When hexafluoroacetylacetone (enol) adsorbed on hydroxylated hexagonal La2O3(0001), with 10.0 OH per nm² (coverage 0.83 per nm², intact) is calculated with r2SCAN+rVV10 (remark: one of several forms of this termination; the surface is metastable, as it has a lower form; a bond of the surface opens), the shortest interfacial O-La bond, adsorbate O to substrate La is 2.83 Å, the shortest interfacial C-O bond, adsorbate C to substrate O is 1.38 Å and the shortest H···O hydrogen-bond distance (surface O-H donor) is 1.79 Å.
When a polar tetragonal (P4mm) PbTiO3(001) slab between the (001) faces of two short-circuited platinum electrodes (17 cation planes thick, ending in PbO, fcc Pt strained to fit the film, abrupt single-domain model, with La in place of all the outermost cations at its top interface, at the top electrode) is calculated with TASK on r2SCAN+rVV10 geometries (remark: the same calculation in r2SCAN+rVV10 missed its lab check; carriers spilled into the film in r2SCAN+rVV10, so barriers and fields reflect a pinned band edge, not the interface; a band edge is near the Fermi level in r2SCAN+rVV10, so carriers may spill into the film; includes any change in the interface's bonding), the change in the interfacial barrier EC − EF on ferroelectric switching (P away from minus toward the electrode) is 2.56 eV.
When a single Ru adatom on Ir(111) under 3% of biaxial compression is calculated with transition-state theory on r2SCAN+rVV10 (remark: not checked against measurements), the Γ_hop per path in the easiest direction at 25 °C is 2.3e+09 s⁻¹, the Γ_hop per path in the easiest direction at 100 °C is 8.8e+09 s⁻¹ and the Γ_hop per path in the easiest direction at 250 °C is 4.2e+10 s⁻¹.
We ran rev-vdW-DF2 on the reaction Al(CH3CH(CH2)CH3)(Cp)* → Al(Cp)* + CH3CH(CH2)CH3* on Al/Ni-terminated NiAl(110) (remark: this method missed its lab check) and found that its reaction barrier measured from the adsorbed reactant is 0.36 eV.
When an O atom (bonded to 2 Ga and 1 Zn; 2.95 Å from the defect) at an O vacancy (charge 0; the missing O was bonded to 2 Ga and 1 Zn; nearest metals Ga at 1.4 Å, Ga at 1.7 Å, Zn at 2.0 Å, Zn at 3.0 Å and In at 3.2 Å) in amorphous 2:1:2 indium-gallium-zinc oxide is calculated with r2SCAN meta-GGA (remark: not checked against measurements; a learned potential made the glass; with the core hole its sign may differ), the initial-state O 1s core-level shift (CLS) from the mean O binding energy in the defect-free film is 0.04 eV and the initial-state oxygen 1s core-electron binding energy minus that of the same atom without the defect is -0.14 eV.
When a C atom (bonded to 3 H and N; one of 8 alike) of intact adsorbed Hf(NMe2)4 on Mo(110), with half a layer of O in threefold hollows (2×1) (coverage 0.89 per nm²) is calculated with r2SCAN ΔSCF on r2SCAN+rVV10 geometries (remark: not checked against measurements; partly dissociated, with a bond stretched by over 18%; at best metastable, as a reacted form is lower), the initial-state C 1s binding-energy shift vs. C bound to 3 H and N in gas-phase TDMAH, after adding the adsorbate-free substrate's work function is 1.35 eV.
We ran DD-PBE0 on r2SCAN geometries on interstitial Ba in a-SiN:H with 20 at.% H (charge 0, mean over cells' lowest sites) (remark: not checked against measurements; the glass is a bond-switching model) and found that its E_sol vs. isolated Ba atom is -3.80 eV.
We ran r2SCAN meta-GGA on an O atom (bonded to 1 In and 2 Ga; 2.70 Å from the defect) at interstitial H (charge -1; as a hydroxyl; nearest metals Ga at 2.5 Å, Ga at 2.5 Å, Ga at 2.8 Å, Ga at 2.9 Å and In at 3.0 Å) in amorphous form of InGaZnO4 (remark: not checked against measurements; a learned potential made the glass; metals trap two of the electrons, and in HSE06 such forms are almost never as stable as charge +1; includes a lasting rearrangement of the glass; without the cell's charged background, about 0.2 eV higher per unit of positive charge; with the core hole its sign may differ) and found that its initial-state O 1s core-level shift (CLS) from the mean O binding energy in the defect-free film is -0.09 eV and its initial-state oxygen 1s core-electron binding energy minus that of the same atom without the defect is -0.51 eV.
When a Mo atom (in MoO2; bonded to 2 O, and to 3 Co of the surface) of the adsorbed product of the step MoO2Cl* → MoO2* + Cl* (earlier: MoO2Cl2 dissociates at its bond to Cl) on pristine Co(0001) (coverage 1.19 per nm²) is calculated with RPBE ΔSCF on r2SCAN+rVV10 geometries (remark: its lab check passed, but had no case like this; its calibration, in a metal, may not carry over; the product may have lower forms; less sure for a transition metal in a compound), the BE(Mo 3d5/2) relative to the Fermi edge with single-line experimental calibration is 228.43 eV.
When the HOCH + H channel of gas-phase CH2OH dissociation (parent molecule: hydroxymethyl radical) is calculated with r2SCAN-D4//ωB97X-D3(BJ) (remark: not checked against measurements), the energy required to break the bond at T = 0 K is 3.78 eV.
When cubic Laves phase Mo2Hf is calculated with DFT (PBEsol), the lattice parameter a is 7.494 Å. When Mo2Hf (Fd-3m) is measured, a = 7.577 Å (diffraction).
We ran LAK on r2SCAN geometries on a Zn atom (bonded to 4 O at 1.97 to 2.16 Å) in amorphous 1:1:2 indium-gallium-zinc oxide (defect-free, quenched sample 2) (remark: such values missed their lab check; a learned potential made the glass) and found that its QCC C_Q for Zn-67 is 20.0 MHz.
We ran ωB97M-V//r2SCAN+rVV10 on atomic S on unsupported 1L MoS2 (coverage 0.72 per nm²) (remark: not checked against measurements) and found that its adsorbate binding energy Eb (more negative = stronger binding) is -1.70 eV.
We ran DD-PBE0 on HSE06 geometries on a C-for-Si substitution adjacent to a Si-site vacancy in zinc-blende Si0.5Ge0.5 (an ordered alloy, charge -1, spin 1/2, about Cs symmetry, nucleus: Ge with 3 Si at 2.41 to 2.44 Å, with the most spin, mean of 2 alike) (remark: the ground state is unsure; may be spin-contaminated; the isotropic part lacks core polarization) and found that its ⁷³Ge Fermi contact hyperfine interaction is -125 MHz and its ⁷³Ge dipolar hyperfine constant T (A∥ = a_iso + 2T) is -10.2 MHz.
When a Zn atom (bonded to 5 O; 2.52 Å from the defect) at interstitial H (charge +1; as a hydroxyl; nearest metals Ga at 2.4 Å, Zn at 2.5 Å, Zn at 2.8 Å, Zn at 2.9 Å and Zn at 2.9 Å) in amorphous 1:3:2 indium-gallium-zinc oxide is calculated with LAK on r2SCAN geometries (remark: such values missed their lab check; a learned potential made the glass), the QCC C_Q for Zn-67 is -5.3 MHz.
We ran LAK on r2SCAN geometries on a Ga atom (bonded to 4 O; 2.97 Å from the defect) at an O vacancy (charge 0; the missing O was bonded to 1 In and 3 Ga; nearest metals Ga at 1.3 Å, In at 2.2 Å, Ga at 2.4 Å, Ga at 3.0 Å and In at 3.5 Å) in amorphous InGaO_x (In/Ga = 1/5) (remark: such values missed their lab check; a learned potential made the glass) and found that its ⁷¹Ga quadrupolar coupling constant C_Q is 13.4 MHz.
When the gas-phase dissociative electron attachment e⁻ + GaCl(OiPr) → GaCl⁻ + OiPr is calculated with PBE0-D3(BJ)//ωB97X-D3(BJ) (remark: not checked against measurements), the thermochemical threshold at 0 K is 1.23 eV.
When the gas-phase dissociative electron attachment e⁻ + MoO2(NMe2) → MoO(NMe2)⁻ + O is calculated with CCSD(T)//ωB97X-D3(BJ) (remark: not checked against measurements; some of this molecule's thresholds have a large triples correction), the thermochemical threshold at 0 K is 5.92 eV.
We ran r2SCAN+rVV10 on few-layer H-MoTe2 (3 layers, AbA BaB AbA stacking order) (sites lettered from the bottom, anions in capitals) (remark: not checked against measurements) and found that its interlayer E_bind (per interface) is 22.52 meV Å⁻², its dipole potential step (upper vacuum relative to lower vacuum) is 0.0 mV and its OOP 2D polarization (positive when pointing up) is 0.000 pC/m.
We ran LC-ωPBE-D3(BJ)/SMD//B3LYP-D4 on Ge-Si bond oxidation in an aqueous medium with HO2⁻ as the oxidant (SiGe represented by a Ge(SiH3)(OH)2-SiH3 cluster) (4 further explicit waters, etchant at 1 mol/L, multistep oxidation) (remark: this method missed its lab check; ωB97M-V's barriers for Ge and SiGe are far above those from measured etch rates) and found that its Δ‡G at 25 °C (greatest increase from the reactants or any preceding local minimum) is 47.3 kJ/mol and its log10(k_Eyring/s⁻¹) per bond at 25 °C with 1 mol/L etchant is 4.5.
When the etch step (*Ge)3GeH + HCl(g) → (*Ge)2GeHCl + *GeH (HCl breaking the Ge-Ge back bond) on Ge(111):H (1 H per top Ge) (1.25 nm² cell) is calculated with r2SCAN+rVV10, the outward dipole moment of the cell at the TS relative to the unreacted surface is -0.50 e Å, the Hirshfeld partial charge on the reacting chlorine in the transition state is -0.30 e, the Hirshfeld partial charge on the reacting hydrogen in the transition state is -0.04 e and the change in outward dipole moment per cell from the initial surface to the adsorbed products is -0.19 e Å.
When an In atom (neighbours O at 2.09, 2.10, 2.11, 2.16 and 2.22 Å; nearest metal Zn at 2.98 Å; 4.83 Å from the defect) at an O vacancy (charge +1; the missing O was bonded to 1 Ga and 2 Zn; nearest metals Ga at 1.8 Å, Zn at 2.0 Å, Zn at 2.3 Å, Zn at 3.1 Å and Zn at 3.1 Å) in amorphous 1:1:4 indium-gallium-zinc oxide is calculated with LAK on r2SCAN geometries (remark: a learned potential made the glass; this form is never the stable one in HSE06), the integrated s spin density within the atom's PAW sphere is 0.003 electrons, the atomic p spin population (PAW sphere) is 0.002 electrons and the spin-up minus spin-down d occupation in the atom's PAW sphere is 0.001 electrons.
We ran binary-encounter-Bethe (BEB) theory on Hartree-Fock orbitals with an ωB97M-V threshold on gaseous CoBr2 (name: cobalt dibromide) (remark: not checked against measurements; Hartree-Fock's electronic state may differ from DFT's) and found that its σ_max (total electron-impact ionization) is 10.6 Å² and its energy of the electron-impact ionisation cross-section maximum is 65 eV.
When the reaction H(g) + H* → H2(g) (abstraction by a radical) at a surface Al atom on H-covered (0001) surface of AlN (H on three top atoms in four, 1.00 nm² cell) is calculated with HSE06-D3(BJ)//r2SCAN+rVV10 (remark: r2SCAN+rVV10 missed its lab check on barriers; no saddle was found), the overall barrier height, largest energy difference between any state and a later, higher one, counting desorption is 0.46 eV.